formula & symmetry & theory & computed bandgap energy [eV] & measured \\
\hline
GeK2O4Zn & I-4 & DFT (r2SCAN) & 3.54 & - \\
AcFr2S4Y & P-3m1 & hybrid DFT (HSE06) & 3.27 & - \\
Bi2I2SSb2 & C2/m & r2SCAN+D4 & 0.41 & - \\
WO3 (tungsten(VI) oxide) & P21/c & DFT (r2SCAN) & 2.24 & WO3 (γ, monoclinic I): band gap 2.6 eV (298 K) \\
Ge3Hf3MoTc2 & Amm2 & DFT (PBEsol) & 0.00 & - \\
Na3HSe & Pm-3m & hybrid DFT (HSE06) & 3.90 & - \\
MgGeN2 (magnesium germanium nitride) & I-42d & DD-RSH-CAM with spin-orbit coupling & 4.65 & MgGeN2 (Pna21): band gap 4.28 eV (film, optical transmittance) \\
Sr4Cl5F3 & Pm & hybrid DFT (HSE06) & 6.90 & - \\
B2Ru2Sr & I4/mmm & DFT (r2SCAN) & 0.00 & - \\
RbSnCl3 (rubidium tin trichloride) & P21/c & hybrid DFT (HSE06) & 3.56 & - \\
HgIBr (mercury(II) bromide iodide) & Cc & hybrid DFT (HSE06) & 2.27 & HgIBr (alloy, Cmc21): band gap 2.7 eV (approximate absorption edge from UV-vis diffuse reflectance) \\
C4Ta3Zr & P4/mmm & DFT (PBE) & 0.00 & - \\